Q: What does r²SCAN give for Ag2CO3 (space group P21/m) (+0.75% shear strain between [001] and [010]) (remark: without LO-TO splitting)?
A: The highest zone-center phonon is 1515 cm-1.

Q: What does HSE give for rhombohedral Ga8P7As (space group R3m)?
A: The calculated smallest direct gap is 2.180 eV.

Experimentally, Mg0.5Zn0.5O (alloy) has a band gap of 4.5 eV (film, metastable solid solution).
Q: What does HSE12s give for MgZnO2 (space group I41/amd) (-0.8% uniaxial strain along [001])?
A: The calculated band gap is 4.24 eV.

Q: What does HSE give for orthorhombic TaNb (space group Cmmm)?
A: The density of states within about 0.2 eV of the Fermi level is 1.186 states/eV per atom and the mean Fermi velocity is 6.135 10⁵ m/s.

Q: What does GGA-PBEsol give for orthorhombic BiZnCl (space group Cmcm)?
A: The density of states within about 0.2 eV of the Fermi level is 0.029 states/eV per atom.

Task: estimate the GGA-PBEsol result for V5Pt (space group Cmmm) (remark: without LO-TO splitting).
Answer: highest zone-center phonon 296 cm-1

Task: estimate the SevenNet-l3i5 (machine-learned potential) result for BaAgN2 (space group P4/mmm).
Answer: lowest optical phonon at the zone centre (negative if imaginary) 65.70 cm⁻¹

Q: What does r²SCAN give for Ba2YZrO6 (space group C2/m) (+1.2% biaxial strain in the (001) plane)?
A: The lowest optical phonon at the zone centre (negative if imaginary) is 20.58 cm⁻¹.

Task: estimate the HSE result for orthorhombic Ru3Mn3NbTa2Ti3 (space group Cmm2).
Answer: volume 14.2 Å³/atom

When unstrained ZrSiO4 (I41/amd) is measured, the band gap is 7.1 eV (estimate from synchrotron-excited luminescence spectra).
Task: estimate the GGA-PBEsol result for ZrSiO4 (space group I-4) (on the lattice of TiSiO4).
Answer: calculated band gap 5.13 eV

Q: What does rVV10 give for trigonal W2Se3Te (space group P3m1) ((0001)-plane biaxial strain: +1.5%)?
A: The lowest optical phonon at the zone centre (negative if imaginary) is 20.52 cm⁻¹.

Q: What does PET-MAD-S 1.6+D3(BJ) (machine-learned potential) give for CdBe6S7 (space group R3m)?
A: The volume is 15.5 Å³/atom.

Q: What does GW (G0W0@HSE06) give for tetragonal ZnYPO (space group P4/nmm)?
A: The calculated band gap is 2.21 eV.

Task: estimate the r²SCAN result for cubic GaAg3 (space group Pm-3m).
Answer: lattice constant a 4.075 Å, density 9.649 g/cm³, mean distance to the nearest neighbour 2.882 Å, shortest distance from Ga to its first shell of neighbours 2.882 Å and longest distance from Ga to its first shell of neighbours 2.882 Å

Task: estimate the r²SCAN+SOC result for cubic AlCo2Si (space group Fm-3m) ((110)-plane biaxial strain: -0.8%).
Answer: density of states within about 0.2 eV of the Fermi level 0.250 states/eV per atom, largest spin moment on one atom 0.712 μB and largest orbital moment on one atom, in size 0.015 μB

Task: estimate the MACE-MPA-0 (machine-learned potential) result for tetragonal AuPtW (space group P4/nmm).
Answer: formation energy -0.11 eV/atom

In experiments on unstrained SnS2 (P-3m1), a = 3.652, c = 5.902 Å (single crystal, vapor transport, 5% excess sulfur, X-ray diffraction). In experiments on unstrained SnS2 (hexagonal, P-3m1), the density is 4.5 g/cm³.
Task: estimate the r²SCAN+D3(BJ) result for 2H-SnS2 (space group P-3m1) (-1% strain applied along the [1-100] axis).
Answer: lattice constant a 3.633 Å, lattice constant c 5.963 Å, density 4.426 g/cm³, mean distance to the nearest neighbour 2.555 Å, shortest distance from S to its first shell of neighbours 2.555 Å and longest distance from S to its first shell of neighbours 2.570 Å

Q: What does MACE-MPA-0 (machine-learned potential) give for tetragonal Nb2W2GeSi7 (space group P4mm)?
A: The lowest optical phonon at the zone centre (negative if imaginary) is 71.80 cm⁻¹.

As measured, HgCd4S5 (phase not stated) has a density of 5.492 g/cm³ (orthorhombic, calculated from X-ray cell).
Task: estimate the r²SCAN result for rhombohedral HgCd4S5 (space group R3m).
Answer: lattice constant a 4.165 Å, lattice constant c 50.95 Å, density 5.276 g/cm³ and mean distance to the nearest neighbour 2.547 Å

Q: What does SevenNet-0 (machine-learned potential) give for tetragonal Ti2SrKO6 (space group P4/mmm)?
A: The bulk modulus is 160 GPa.

Task: estimate the GGA-PBEsol result for orthorhombic NbTi5 (space group Cmmm).
Answer: volume 16.7 Å³/atom

Task: estimate the HSE result for rhombohedral AlB4N4P (space group R3m) ([11-20]–[1-100] shear strain: +3.6%).
Answer: energy relative to the unstrained cell 6.351 meV/atom and shear stress 7.080 GPa

Task: estimate the r²SCAN+D3(BJ) result for trigonal Cd2MgSe3 (space group P-3m1).
Answer: calculated smallest direct gap 1.329 eV

Task: estimate the GGA-PBEsol result for half-Heusler BiMgCu (under an applied pressure of 3 GPa).
Answer: lowest optical phonon at the zone centre (negative if imaginary) 156.0 cm⁻¹